DFT results

In experiments on AuBiSr (P63/mmc), the volume is 28.80 Å³/atom (diffraction). Within PBEsol, AuBiSr (space group P-6m2, No. 187) is found to have a mean atomic volume of 30 Å^3/atom.
Within LDA, Al5As2P2Sb (space group R3m, No. 160) is found to have a theoretical band gap Eg of 0.3 eV.
Ru2HfGe2 (space group I4/mmm) was studied in LDA (remark: doubtful: it includes the strain energy of another functional's geometry), where its formation energy per atom equals -0.3 eV atom⁻¹.
Cd2Hg3Te5 (space group I-4m2) was studied in WC, where its formation energy per atom equals -0.2 eV atom⁻¹.
Mo2NbSi2V3 (space group Pmm2, No. 25) (uniaxial strain ∥ [010]: +1.5%) was studied in r2SCAN, where its D(E) averaged from about 0.2 eV below to about 0.2 eV above EF equals 0.609 states/eV per atom, its total energy per atom referenced to zero strain equals 3.487 meV per atom and its longitudinal stress in uniaxial tension (+) or compression (−) equals 5.220 GPa.
Within PET-OMat-S (machine-learned potential), CaRuC (space group P4/nmm) (remark: without LO-TO splitting) is found to have a highest-frequency Γ mode without LO–TO splitting of 481 cm⁻¹.
Ni2Ru3Sc6 (space group Immm, No. 71) was studied in PBEsol, where its formation energy per atom equals -0.5 eV atom⁻¹.
Within HSE06, C3Ga5N (space group P6_3mc, No. 186) is found to have a theoretical band gap Eg of 1.3 eV.